cubic double perovskite Sr2CrReO6 by PBE+U (remark: doubtful) → density of states within about 0.2 eV of the Fermi level 0.267 states/eV per atom, spin polarisation near the Fermi level -100 %, largest spin moment on one atom 2.682 μB
Al3As2Sb (Imm2), uniaxially strained by +2% along [010], zero transverse strain by HSE06@PBE → calculated smallest direct gap 1.627 eV
3R graphite (C), starting from the C2/m structure by rev-vdW-DF2 → volume 8.7 Å³/atom; vs experimental value: volume = 8.74 Å³/atom (diffraction)
CuInS2 (P3m1) by PBE → formation energy -0.43 eV/atom; vs experimental value: CuInS2 (I-42d): formation enthalpy = -221.7 kJ/mol
double perovskite Ba2NiMoO6 (Fm-3m), at 4 GPa by r2SCAN → largest spin moment on one atom 1.684 μB; vs experimental value: Ba2NiMoO6 (Fm-3m): ordered moment = 2.04 μB (for Ni, by neutron diffraction, on a powder)
CoNi3SiV3 (Pm) by MACE-MPA-0 (machine-learned potential) → lowest optical phonon at the zone centre (negative if imaginary) 91.17 cm⁻¹
ordered Mg0.75Zn0.25O (P4/mmm) by PBE → volume 9.8 Å³/atom
In2GaAlS5O (Cm), uniaxially strained by -3.6% along [010], zero transverse strain by HSE06@PBE → calculated smallest direct gap 1.338 eV